Calculated properties

| Compound | Space group | System | Method | Volume [Å³/atom] | expt. |
|---|---|---|---|---|---|
| Cd1 N29 Pm29 S1 | C2/m, #12 | - | r²SCAN | 16.7 | - |
| NiAs-type magnesium telluride | - | - | r2SCAN+rVV10 | 26.0 | MgTe (P63mc): volume 32.42 Å³/atom (diffraction) |
| C1 Ca1 Hf1 La1 N2 O1 Y1 | P4/nmm, #129 | - | r²SCAN | 15.0 | - |
| Cu2 Ge3 O8 | C2/m, #12 | - | r2SCAN+U+rVV10 | 10.6 | - |
| HgSb2O6 | P-31m | - | r²SCAN | 13.3 | - |
| Ge1 Pa1 Sn1 | Cmcm, #63 | - | PBEsol | 22.7 | - |
| Cu3SbSe4 | I-42m | - | r2SCAN+rVV10 | 22.3 | volume 22.59 Å³/atom (diffraction) |
| In3Se4 | P-3m1 | - | r2SCAN+rVV10 | 25.5 | - |
| As3 Pt10 Te17 | P-1, #2 | - | r²SCAN | 24.9 | - |
| hafnium(IV) nitride | Fd-3m, #227 | - | r²SCAN | 13.2 | Hf3N4 (I-43d): volume 10.75 Å³/atom (diffraction) |
| Mo1 N4 Si2 | R3m, #160 | - | r2SCAN+rVV10 | 10.3 | - |
| NaNbN2 | P2/c | - | HSE06 | 12.1 | - |
| Bi2O3 | P4/nmm | - | r2SCAN+D4 | 16.6 | Bi2O3 (P-421c): volume 16.88 Å³/atom (diffraction) |
| Mo2Te3 | C2/m | - | r2SCAN+rVV10 | 25.1 | - |
| Pt1 S1 Si1 | Pca2<sub>1</sub>, #29 | - | r2SCAN+rVV10 | 16.2 | - |
| C4 Hf1 W1 Zr2 | P6<sub>3</sub>/mmc, #194 | - | r²SCAN | 12.1 | - |
| Ca1 Pd5 Zn2 | I4/mmm, #139 | - | r²SCAN | 15.6 | - |
| KAs | P212121 | - | r²SCAN | 31.4 | volume 34.11 Å³/atom (diffraction) |
| Ca2 Ge4 Zr3 | P2<sub>1</sub>/c, #14 | - | PBEsol | 20.9 | - |
| F7 In2 Sc1 | Cm, #8 | - | r²SCAN | 14.6 | - |
| Ca1 Mg4 N4 Zn1 | P6<sub>3</sub>/mmc, #194 | - | r²SCAN | 13.4 | - |
| Cu1 Ge1 In1 Se4 | I-4, #82 | - | r2SCAN+rVV10 | 25.1 | - |
| Fe2RuAl2Si3 | P-1 | - | r²SCAN | 12.7 | - |
| Pd4 Sb1 | C2/m, #12 | - | r²SCAN | 16.0 | - |
| ScSiTe | P4/nmm | no spin | r²SCAN | 21.5 | - |
| Ga5 Nb2 Zn1 | P-4m2, #115 | no spin | r²SCAN | 15.6 | - |
| Ge16 Os1 Rh31 | Pm, #6 | - | r²SCAN | 14.0 | - |
| thallium(I) telluride | P-3m1, #164 | - | r2SCAN+rVV10 | 34.5 | Tl2Te (C2/c): volume 32.68 Å³/atom (293 K, diffraction) |
| Cu9 In1 Mg2 Sn4 Te16 | P-4, #81 | - | r²SCAN | 29.6 | - |
| Cd1 Ge1 Na2 O4 | I-42m, #121 | - | r²SCAN | 14.3 | - |
| Cu1 Na1 S2 | C2/m, #12 | - | r²SCAN | 20.8 | - |
| Br6 Cs1 Hf1 In1 | F-43m, #216 | - | r2SCAN+rVV10 | 32.9 | - |